When MgZn2O3 (alloy, P63mc) is measured, the band gap is 3.99 eV (film, optical transmission). At the PBEsol+U level, MgZn<sub>2</sub>O<sub>3</sub> (P-3m1, no. 164) (+1.6% biaxial strain in the (0001) plane) shows a calculated minimum direct energy gap of 2.243 eV.

At the Hartree-Fock level, AgZnAsO<sub>4</sub> (I-4, no. 82) shows a calculated minimum direct energy gap of 12.66 eV.

According to MS1, C12H10Cl2ZnN2O4 (P-1) (+3% uniaxial strain along [100]) has a calculated minimum direct energy gap of 3.130 eV.

According to vdW-DF3-opt1, C<sub>7</sub>H<sub>11</sub>NO<sub>4</sub> (P2<sub>1</sub>, no. 4) (at 1 GPa) has a calculated minimum direct energy gap of 4.527 eV.